{"formula": "Sr2MnPtO6", "sg": "P4/mmm", "xc": "PW91", "remark": "doubtful", "highest spin magnetic moment among all atomic sites [μ_B]": 3.001}
{"formula": "AsNi2SbO6", "sg": "R3m", "case": "lattice parameters set to AsMn2SbO6 values", "xc": "DFT-PBEsol", "highest spin magnetic moment among all atomic sites [μ_B]": 1.365}
{"formula": "calcium-ferrite-type CaCr2O4", "xc": "DFT-r2SCAN", "highest spin magnetic moment among all atomic sites [μ_B]": 2.890, "lab value": "ordered moment = 2.88 μB (for Cr, 1.5 K, neutron powder diffraction)"}
{"formula": "Mn3FeSiO7", "sg": "P63", "xc": "PBE+U", "highest spin magnetic moment among all atomic sites [μ_B]": 4.500}
{"formula": "Sc3SiVO9", "sg": "P63", "xc": "PBE+U", "highest spin magnetic moment among all atomic sites [μ_B]": 0.000}
{"formula": "CuCrO2", "sg": "C2/m", "case": "+1% biaxial strain in the (001) plane, other dimensions held", "xc": "mBJ", "highest spin magnetic moment among all atomic sites [μ_B]": 2.723, "lab value": "CuCrO2 (R-3m): ordered moment = 2.8 μB (for Cr, give or take 0.2, the largest moment of an elliptical helix, at 5 K, by neutron diffraction, on a single crystal)"}
{"formula": "NaGdO2", "sg": "I41/amd", "xc": "HSEsol", "highest spin magnetic moment among all atomic sites [μ_B]": 6.853}
{"formula": "Pb2CrTaO6", "sg": "Fm-3m", "xc": "PBE+U", "highest spin magnetic moment among all atomic sites [μ_B]": 2.870}
{"formula": "BiCoO2S", "sg": "Pmm2", "case": "1.5 GPa", "xc": "optB88-vdW", "highest spin magnetic moment among all atomic sites [μ_B]": 1.765}
{"formula": "GeCr2SiTe6", "sg": "R3", "case": "+2.25% shear deformation between [1-100] and [11-20]", "xc": "PBEsol0", "highest spin magnetic moment among all atomic sites [μ_B]": 3.367}
{"formula": "hexagonal perovskite BaVS3", "xc": "DFT-HSE06", "highest spin magnetic moment among all atomic sites [μ_B]": 1.314}
{"formula": "HfTi2VO8", "sg": "Pmmm", "case": "+3.6% shear deformation between [010] and [001]", "xc": "DFT-HSE06", "highest spin magnetic moment among all atomic sites [μ_B]": 0.863}
{"formula": "CaFe2Ag3Al6", "sg": "P6/mmm", "xc": "DFT-PBE", "highest spin magnetic moment among all atomic sites [μ_B]": 1.840}
{"formula": "NaFeSn2O6", "sg": "C2/c", "case": "spins ferromagnetic", "xc": "DFT-HSE06", "highest spin magnetic moment among all atomic sites [μ_B]": 4.219}
{"formula": "MnHgS2", "sg": "P3m1", "xc": "DFT (LDA)", "remark": "not the ground state", "highest spin magnetic moment among all atomic sites [μ_B]": 4.136}
{"formula": "ordered MnSe0.5Te0.5", "sg": "P-6m2", "xc": "optB88-vdW", "highest spin magnetic moment among all atomic sites [μ_B]": 3.933}
{"formula": "CrMoO6", "sg": "P4/mmm", "xc": "DFT-PBE", "remark": "doubtful", "highest spin magnetic moment among all atomic sites [μ_B]": 0.199}
{"formula": "V2GeO4F2", "sg": "Pnma", "xc": "DFT-HSE06", "highest spin magnetic moment among all atomic sites [μ_B]": 1.530}
{"formula": "KBa3Ru2O9", "sg": "P63/mmc", "xc": "DFT-HSE06", "highest spin magnetic moment among all atomic sites [μ_B]": 1.239}
{"formula": "La4FeSb9", "sg": "C2/m", "xc": "DFT-PBE", "highest spin magnetic moment among all atomic sites [μ_B]": 2.610}
{"formula": "FeSe2", "sg": "P-3m1", "xc": "DFT-HSE06", "remark": "not the ground state", "highest spin magnetic moment among all atomic sites [μ_B]": 2.634}
{"formula": "CrAl4B10", "sg": "P6/mmm", "xc": "DFT-PBE", "highest spin magnetic moment among all atomic sites [μ_B]": 1.730}
{"formula": "Cs4Cr2S5", "sg": "Cm", "xc": "DFT-HSE06", "highest spin magnetic moment among all atomic sites [μ_B]": 2.650}
{"formula": "ScNiBi", "sg": "F-43m", "case": "lattice parameters set to ScNiSb values", "xc": "DFT-r2SCAN", "highest spin magnetic moment among all atomic sites [μ_B]": 0.000, "polycrystalline Poisson's ratio ν (Hill average)": 0.268, "speed of sound (longitudinal, polycrystalline) [km/s]": 4.980, "vt (polycrystal) [km/s]": 2.805, "Debye temperature from elastic constants [K]": 350.1}